formula  symmetry  system  functional  remark  result  lab value
Co<sub>2</sub>ZrSi<sub>2</sub>  I4/mmm, No. 139  +2.25% [100]/[001] shear strain  GGA-PBEsol  -  mean nearest-neighbour distance 2.338 Å; distance from silicon to the closest atom in its first coordination shell 2.211 Å; longest Si–neighbour distance in the first coordination sphere 2.343 Å  -
BiGaO3  C2/m  +1.6% uniaxial strain along [001]  GGA-PBE  -  a-axis length 12.23 Å; b-axis lattice constant 3.229 Å; c-axis lattice parameter 7.287 Å; theoretical density 7.785 g/cc; mean nearest-neighbour distance 2.051 Å; distance from oxygen to the closest atom in its first coordination shell 1.939 Å  -
Sr<sub>2</sub>TiZnO<sub>6</sub>  P4/mmm, No. 123  -  GGA-PBEsol  -  formation energy from the elements -2.39 eV per atom  -
LiAgCSe3  Cc  -  revPBE  -  electron band mass 1.57 m_0  -
Mn2PdZn  P4/mmm  +1.2% biaxial strain in the (001) plane  GGA-PBEsol  not the ground state  theoretical bandgap energy 0.00 eV  -
cubic SrTiO<sub>3</sub>  Pm-3m, No. 221  under uniaxial strain of +0.5% in the [111] direction  SCAN  -  theoretical bandgap energy 2.40 eV  unstrained SrTiO3 (perovskite, Pm-3m): band gap 3.25 eV (indirect)
anatase-type SnO2  I41/amd  on the lattice of ZrO2  LDA (VWN)  -  theoretical E<sub>g</sub> (direct) 1.375 eV  unstrained SnO2 (P42/mnm): band gap 3.59 eV
ordered Hf<sub>0.5</sub>Ti<sub>0.5</sub>O<sub>2</sub>  I-4m2, No. 119  -  r²SCAN  -  theoretical E<sub>g</sub> (direct) 2.963 eV  -
1T-SnSe<sub>2</sub>  P-3m1, No. 164  -  rev-vdW-DF2  without LO-TO splitting  highest optical phonon frequency at Γ 234 cm^-1  -
HfWO<sub>5</sub>  Pm, No. 6  +1.2% [010]/[001] shear strain  HSE06@PBE  -  theoretical E<sub>g</sub> (direct) 3.478 eV  -
Sn<sub>2</sub>Mo<sub>2</sub>SSe<sub>7</sub>  P3m1, No. 156  +1.6% isotropic strain within the (11-20) plane  DFT-LDA  -  density of states within about 0.4 eV of the Fermi energy 0.387 states/eV per atom  -
InAl<sub>2</sub>Sb<sub>3</sub>  P3m1, No. 156  under uniaxial strain of +1% in the [0001] direction  SevenNet-l3i5 (machine-learned potential)  -  minimum optical phonon frequency ω<sub>min</sub> at the Γ point (imaginary modes negative) 32.33 cm^-1  -